Simulation summary

With PBE+U, we obtain for monoclinic Eu2Y4Ag5Ga17 [No. 12] a cell volume per atom of 19.9 Å^3/atom.
Calculations on trigonal Ba2NiOsO6 [No. 164] with DFT-r2SCAN yield a net spin moment of 0.40 μB/atom. As measured, it has a saturation moment per atom of 0.071 μB (powder, 5 K, SQUID isothermal magnetization).
Calculations on Al4Te2SeS [P3m1] with PBE+D3(BJ) yield a cell volume per atom of 26.6 Å^3/atom.
Calculations on triclinic CuZn2As2O8 [No. 2] (under biaxial strain of +2.25% in the (010) plane) with DFT-r2SCAN yield a maximum local spin moment of 0.666 μB.
With DFT-PBEsol, we obtain for rhombohedral CoNi3Ge4 [No. 146] (same cell size and shape as CoNi3Si4) a theoretical electronic band gap of 0.00 eV.
With DFT-PBE, we obtain for Cd3Ga2SnO8 [Cm] (+1% biaxial strain in the (100) plane) a maximum distance from Cd to its first-shell neighbors of 2.736 Å and a lattice strain perpendicular to the (100) planes of -0.929 %.
Calculations on InB4Sb5 [R3m] with DFT (LDA) yield a ΔE_f of 0.39 eV per atom.
With DFT-PBE, we obtain for WPdSi [Pnma] a density of states N(E) averaged over approximately E_F ± 0.4 eV of 0.522 states/eV per atom.
Calculations on rhombohedral RbSn2As3O12 [No. 148] with DFT-PBEsol (remark: doubtful) yield a hole eff. mass (directional harmonic avg.) of 3.679 m0.
Calculations on cubic Nb4GeC3 [No. 215] with DFT-r2SCAN yield a ΔE_f of 0.03 eV per atom.
With DFT-r2SCAN, we obtain for orthorhombic SiO2 [No. 20] ((100) plane strained biaxially by -4.5%, remaining dimensions unchanged) a mean nearest-neighbor separation of 1.602 Å, a minimum first-shell coordination distance d_min of Si of 1.591 Å and a maximum distance from Si to its first-shell neighbors of 1.619 Å.
Calculations on monoclinic Ga3P2N [No. 9] with DFT-PBEsol yield a theoretical electronic band gap of 0.89 eV.
Calculations on trigonal ScInAl2N4 [No. 156] with PET-OMAD-S (machine-learned potential) yield a bulk elastic modulus of 162 GPa.
Calculations on rhombohedral MgZnSn2O6 [No. 146] with rigid-ion Morse (force field) yield a cell volume per atom of 11.3 Å^3/atom.
With DFT-PBEsol, we obtain for trigonal Cd6S4SeTe [No. 156] a lowest ω_opt(Γ) (< 0 if imaginary) of 19.98 cm-1.
With PBE+D3(BJ), we obtain for Ga4TeSe2S [P3m1] (-2.4% biaxial strain in the (0001) plane) a cell volume per atom of 24.2 Å^3/atom.